Computed values

Formula & Symmetry & System & experiment & Theory & Result \\
\hline
BaCaSb4O12 & P-31m & +0.8% biaxial strain in the (0001) plane & - & PBEsol & a-axis lattice constant 5.347 Å; c 10.72 Å; ρ_calc 5.356 g/cm³; avg. NN distance rNN 2.072 Å; d_min(Sb–first shell) 2.006 Å; longest center-to-vertex distance in the Sb coordination polyhedron 2.021 Å \\
tetragonal barium manganese mercury sulfide Ba2MnHgS4 & P4/mmm, no. 123 & AFM, alternating (100) planes & - & PBE & a-axis lattice constant 4.710 Å; c 10.79 Å; ρ_calc 4.568 g/cm³; avg. NN distance rNN 2.574 Å \\
cubic silver lithium scandium fluoride Ag2LiScF6 & Fm-3m, no. 225 & under 6 GPa pressure & - & PBE & a-axis lattice constant 7.830 Å; ρ_calc 5.280 g/cm³; avg. NN distance rNN 2.100 Å; average distance from the F site to its 2 nearest neighbors 1.957 Å \\
monoclinic lithium gadolinium copper oxide LiGd4CuO7 & C2/m, no. 12 & - & - & PBE+U & a-axis lattice constant 12.34 Å; b-axis lattice constant 3.783 Å; c 8.168 Å; ∠(a, c) of the conventional cell 108.7 deg \\
monoclinic niobium tungsten sulfide NbWS4 & Cm, no. 8 & +2.4% uniaxial deformation along [001] & - & PBE+D3(BJ) & a-axis lattice constant 11.90 Å; b-axis lattice constant 3.215 Å; c 5.746 Å; ρ_calc 6.205 g/cm³; avg. NN distance rNN 2.424 Å; d_min(W–first shell) 2.415 Å \\
monoclinic scandium gallium nitride Sc4GaN5 & C2/m, no. 12 & - & - & PBE & a-axis lattice constant 10.46 Å; b-axis lattice constant 3.167 Å; c 7.738 Å; ρ_calc 4.726 g/cm³; avg. NN distance rNN 2.220 Å; ∠(a, c) of the conventional cell 118.8 deg \\
orthorhombic barium copper fluoride BaCuF4 & Cmc21, no. 36 & -2% uniaxial deformation along [001] & BaCuF4 (Cmc21): a = 4.476, b = 13.972, c = 5.551 Å (diffraction, on the paper's own axes) & PBEsol & a-axis lattice constant 4.361 Å; b-axis lattice constant 14.01 Å; c 5.480 Å; ρ_calc 5.494 g/cm³; avg. NN distance rNN 2.084 Å; d_min(Cu–first shell) 1.918 Å \\
monoclinic zirconium platinum selenide ZrPt3Se8 & P2/m, no. 10 & - & - & PBE+D3(BJ) & a-axis lattice constant 6.371 Å; b-axis lattice constant 3.751 Å; c 10.73 Å; ρ_calc 8.472 g/cm³; avg. NN distance rNN 2.551 Å; ∠(a, c) of the conventional cell 90.78 deg \\
rhombohedral hafnium tungsten carbide HfWC2 & R-3m, no. 166 & (11-20)-plane biaxial strain: -1.2% & - & r2SCAN & a-axis lattice constant 3.143 Å; c 15.37 Å; ρ_calc 14.50 g/cm³; avg. NN distance rNN 2.196 Å; d_min(W–first shell) 2.178 Å; longest center-to-vertex distance in the W coordination polyhedron 2.202 Å \\
rhombohedral HNaO & R3m, no. 160 & - & HNaO (Cmcm): density 2.03 g/cm³ & PBEsol & a-axis lattice constant 3.747 Å; c 7.393 Å; ρ_calc 2.216 g/cm³; avg. NN distance rNN 1.391 Å; d_min(Na–first shell) 2.227 Å; longest center-to-vertex distance in the Na coordination polyhedron 2.369 Å \\
ZnTe & P63mc & started as P63mc (form 1) & ZnTe (cubic, F-43m): density 5.51 g/cm³ (298 K) & PBEsol & a-axis lattice constant 4.289 Å; c 28.06 Å; ρ_calc 5.736 g/cm³; avg. NN distance rNN 2.626 Å; d_min(Zn–any atom) 2.624 Å \\
monoclinic B3N2P & C2/m, no. 12 & - & - & rev-vdW-DF2 & a-axis lattice constant 14.47 Å; b-axis lattice constant 2.713 Å; c 8.091 Å; ρ_calc 2.293 g/cm³; avg. NN distance rNN 1.515 Å; ∠(a, c) of the conventional cell 123.5 deg \\
monoclinic GePt4Si3 & Pm, no. 6 & -1.6% uniaxial deformation along [010] & - & PBE & a-axis lattice constant 5.749 Å; b-axis lattice constant 3.590 Å; c 6.084 Å; ρ_calc 12.39 g/cm³; avg. NN distance rNN 2.449 Å; d_min(Pt–first shell) 2.425 Å \\
hexagonal Cu3S2Se & P-6m2, no. 187 & - & - & PBEsol & a-axis lattice constant 3.802 Å; c 16.59 Å; ρ_calc 5.336 g/cm³; avg. NN distance rNN 2.241 Å \\
dhcp Co & P63/mmc & - & Co (α, hcp, P63/mmc): density 8.9 g/cm³ (293 K) & PBEsol & a-axis lattice constant 2.451 Å; c 7.950 Å; ρ_calc 9.460 g/cm³; avg. NN distance rNN 2.440 Å \\
antiperovskite CCo3Zn & - & - & - & PBEsol & a-axis lattice constant 3.686 Å; ρ_calc 8.430 g/cm³; avg. NN distance rNN 1.996 Å \\